DFT results

* GeInTe (R3̄m): r2SCAN+rVV10 density 5.61 g/cm³, energy above competing phases 38 meV/atom, cohesive energy 3.32 eV/atom, states at Fermi level 0.01 per eV per atom
* zinc orthostannate (P4₁22): r2SCAN+rVV10 volume 12 Å³/atom
* FeV2Se5 (Cmcm): r2SCAN+rVV10 (remark: the magnetic order is undecided) largest atomic moment 3.01 μB, magnetisation 0.00 T, size of the spin polarisation at Fermi level 0.00 %
* Tl2SeS (Fmmm): r2SCAN+rVV10 binding energy of a hydrogen-like donor 3.8 meV, orbital radius of a hydrogen-like donor 56.3 Å, static permittivity that screens a point charge 34.7
* gadolinium scandate (Pnma), (121) surface: r2SCAN surface energy 1.3 J/m2
* Bi₂₄Sb₇Se₄₈Zr (P1): r2SCAN+rVV10 volume 29 Å³/atom
* CsCl-type MgPd: r2SCAN formation energy -0.7 eV/atom
* Al₂Ca₃P₄ (C2/c): HSE06 computed band gap 1.9 eV
* Hg₈MoTe₁₂Zn₃ (P1), (001) surface: r2SCAN+rVV10 surface energy 0.3 J/m2
* wurtz-stannite Ag₂CdGeS₄: r2SCAN+rVV10 volume 23 Å³/atom
* CdCr₇Mn₁₆O₃₂ (P1): HSE06 (remark: the magnetic order is undecided) net magnetic moment 0.1 μB/atom
* ZrCuSiAs (P4/nmm), (111) surface: r2SCAN work function 4.3 eV
* AlCd₂CuS₄ (I4̄): HSE06 net magnetic moment 0.0 μB/atom
* mullite-type Al₄Bi₂O₉: r2SCAN, at 300 K with vibrations volume at 300 K with vibrations by r2SCAN 12.05 Å³ per atom; vs measured: volume 11.90 Å³/atom (diffraction)
* InMo₃Se₃ (P6₃/m): HSE06 computed band gap 0.0 eV; vs measured: band gap 0 eV (a metal, no gap)
* C15 Al₂Sc, (110) surface: r2SCAN surface energy 1.5 J/m2